| Crystal | Space group | System | Theory | Remark | Result | measured |
|---|---|---|---|---|---|---|
| ordered Cd₀.₂Zn₀.₈S | #160 | substitutional nitrogen impurity at the sulfur site (site 2 of 5), dopant: N, 20% | PBE | - | lattice constant c 47.56 Å; mean distance from the doped site to its 4 nearest neighbours 2.345 Å; change in volume per atom -4.883 % | - |
| Mg1 O3 Ti1 | #99 | - | PBEsol | doubtful | lattice constant c 4.498 Å | - |
| C1 Ge1 Si2 | #160 | substitutional phosphorus impurity at the carbon site, on 1 of 7 sublattice sites | PBE | doubtful | lattice constant c 17.81 Å; change in volume per atom 7.085 % | - |
| KHgSb | P63/mmc | - | PBEsol | doubtful | lattice constant c 10.07 Å | a = 4.78, c = 10.22 Å (powder diffraction) |